Compound  Space group  Case  experimental value  Theory  Remark  Result
trigonal potassium lithium manganese hydride (K<sub>2</sub>LiMnH<sub>6</sub>)  No. 164  -  -  a test of r2SCAN's magnetic order (no splitting calculated)  not an altermagnet  average altermagnetic spin splitting (HSE06) 0.000 eV
double perovskite Ca<sub>2</sub>FeIrO<sub>6</sub>  -  -  -  r2SCANh  -  E<sub>form</sub> -2.12 eV/atom
Cu2CdGeTeSe3  Cm  -  -  HSE06 hybrid DFT  -  calculated min. direct gap 0.79 eV; calculated energy gap including spin-orbit interaction 0.67 eV
rhombohedral As<sub>8</sub>S<sub>3</sub>  No. 155  -  -  HSE06 hybrid DFT  -  calculated band gap E<sub>g</sub> 2.56 eV
rhombohedral Sr<sub>4</sub>N<sub>2</sub>IBr  No. 166  -  -  r2SCAN+rVV10  -  E<sub>form</sub> -1.46 eV/atom
Ti5NbC3  C2/m  -  -  r2SCAN meta-GGA  the magnetic order is undecided  maximum magnetic moment on an individual atom 0.06 μ_B; magnetisation μ<sub>0M</sub> 0.04 T; modulus of the electron spin polarization P(E<sub>F</sub>) 18 %
trigonal lead niobium sulfide (PbNb<sub>6</sub>S<sub>8</sub>)  No. 147  -  -  r2SCAN meta-GGA  -  volume 18.3 Å^3/atom
monoclinic mercury cadmium zinc selenide (Hg<sub>2</sub>Cd<sub>2</sub>ZnSe<sub>5</sub>)  No. 5  -  -  GW (G0W0 from r2SCAN)  -  calculated band gap E<sub>g</sub> 0.95 eV
cubic Mg<sub>2</sub>Ge  -  -  formation enthalpy -115 kJ/mol  HSE06 hybrid DFT  -  E<sub>form</sub> -0.32 eV/atom
orthorhombic barium phosphide (Ba<sub>5</sub>P<sub>4</sub>)  No. 64  -  -  r2SCAN meta-GGA  -  E<sub>form</sub> -1.27 eV/atom
SnMo<sub>6</sub>Se<sub>8</sub> Chevrel phase  -  -  band gap 0 eV (PbMo6S8 type, a metal, no gap)  PBEsol+DMFT at 600 K with a fixed double counting, paramagnetic  -  PM-state E<sub>gap</sub> (DMFT) 0.0 eV; m*/m<sub>DFT</sub> from DMFT 1.11; linear specific-heat coefficient γ (DMFT, per f.u.) 16.2 mJ/(mol K²); largest equal-time local moment ⟨m_z²⟩^(1/2) from dynamical mean-field theory (DMFT) 1.72 μ_B; largest persistent on-site moment along one axis in the paramagnetic DMFT solution 0.10 μ_B
tetragonal Sc-Mg-Mo compound ScMgMo  No. 129  -  -  r2SCAN meta-GGA  -  calculated band gap E<sub>g</sub> 0.00 eV
tetragonal lanthanum bismuth telluride (La<sub>4</sub>BiTe<sub>3</sub>)  No. 139  -  -  r2SCAN+rVV10  -  mass density 6.92 g/cm^3; formation energy with respect to competing phases 0 meV atom⁻¹; cohesive energy of the solid 5.09 eV/atom; DOS at E<sub>F</sub> 0.57 per eV per atom
tetragonal Sr<sub>5</sub>P<sub>2</sub>O<sub>2</sub>  No. 123  -  -  r2SCAN+rVV10  -  bulk modulus B<sub>0</sub> 57 GPa
hexagonal zirconium iron silicide (Zr<sub>2</sub>Fe<sub>3</sub>Si)  No. 194  -  -  r2SCAN meta-GGA  -  modulus of elasticity in shear 100 GPa; modulus of elasticity in tension 245 GPa
orthorhombic thorium aluminum carbide (Th<sub>2</sub>Al<sub>2</sub>C<sub>3</sub>)  No. 58  -  -  r2SCAN meta-GGA  -  mass density 8.32 g/cm^3; formation energy with respect to competing phases -42 meV atom⁻¹; cohesive energy of the solid 6.44 eV/atom; DOS at E<sub>F</sub> 0.06 per eV per atom
monoclinic barium platinum phosphide (BaPt<sub>2</sub>P<sub>3</sub>)  No. 14  -  -  r2SCAN meta-GGA  -  calculated band gap E<sub>g</sub> 0.18 eV
cubic Sc-Co-Ni-Sn compound ScCoNiSn  No. 216  -  -  r2SCAN meta-GGA  -  mass density 7.68 g/cm^3; formation energy with respect to competing phases 20 meV atom⁻¹; cohesive energy of the solid 4.61 eV/atom; DOS at E<sub>F</sub> 0.22 per eV per atom
CuAl2-type Ta2Ni  I4/mcm  (310) surface, no spin  -  r2SCAN meta-GGA  -  surface energy σ 3.02 J/m^2
rhombohedral ZnInAsTe  No. 160  -  -  r2SCAN+rVV10  -  modulus of elasticity in shear 26 GPa; modulus of elasticity in tension 67 GPa
tetragonal lanthanum zinc antimonide (La<sub>2</sub>ZnSb<sub>4</sub>)  No. 115  (112) face  -  r2SCAN+rVV10  -  vacuum work function 4.14 eV
orthorhombic ordered Zr<sub>0.5</sub>Ti<sub>0.5</sub>Si  No. 31  -  -  r2SCAN meta-GGA  -  calculated band gap E<sub>g</sub> 0.00 eV
SrRh6As4  P-6m2  compare: mixture  volume 15.66 Å³/atom (diffraction)  DFT-LDA  -  LDA equilibrium volume 15.20 Å^3/atom; formation energy in the local density approximation -0.667 eV/atom
monoclinic Sc<sub>2</sub>GeTe<sub>4</sub>  No. 12  -  -  AFQMC on cohesion (with the RPA's size correction)  -  AFQMC cohesive energy 3.991 eV/atom; relative correlation contribution to the cohesive energy 47 %